Crystal, Symmetry, Case, Method, Result, observed
WNi7, "P-6m2, No. 187", uniaxial strain ∥ [1-100]: +3%, PET-OMat-S (machine-learned potential), mean atomic volume 11 Å³ per atom, -
YAuSnS3, "Cmcm, No. 63", biaxially strained by -0.75% in the (001) plane, r2SCAN meta-GGA, maximum first-shell Au–neighbour separation r_max 2.334 angstrom; εzz (z normal to the (001) plane) 0.292 %, -
CuGaP2Se6, "P-31c, No. 163", fixed AgGaP2Se6 cell, HSE06+D3, calculated bandgap energy 1.2 eV, -
Ti5N4, I4/m, -, GGA-PBEsol, formation energy from the elements -1.8 eV atom⁻¹, -
Ba2Pt3AuSn4, "P-4m2, No. 115", -, r²SCAN+D3(BJ)+SOC, mean atomic volume 24 Å³ per atom, -
MgTiF6, "R-3, No. 148", -, HSE06 hybrid DFT, calculated minimum direct band gap 6.938 eV; Poisson's ratio (Hill) 0.177; polycrystalline longitudinal sound velocity 6.101 km/s; vt (polycrystal) 3.821 km/s; Debye temperature from elastic constants 517.0 K, -
AgZnSeH, "R-3m, No. 166", fixed NaZnSeH cell, HSE06 hybrid DFT, calculated bandgap energy 2.3 eV, -
L10 FePd, "P4/mmm, No. 123", -, GGA-PBEsol, D(E) averaged from about 0.2 eV below to about 0.2 eV above EF 0.639 states/eV per atom; ⟨vF⟩ 4.736 10⁵ m/s; spin polarization ratio near the Fermi energy -57.52 %; largest atomic spin magnetic moment 2.945 μ_B; energy relative to the CsCl-type phase -137.1 meV per atom, "ordered moment = 3.01 μB (for Fe, extrapolated from room temperature to 0 K, by neutron diffraction)"